Rb3Mo2Br9 (P63/mmc): calculated and measured properties

### Volume
| source | value | notes |
|---|---|---|
| expt. | 31.38 Å³/atom | diffraction |
| r2SCAN+U+rVV10 | 31.94 Å³/atom | calculated |
| r2SCAN+rVV10 | 30.98 Å³/atom | calculated |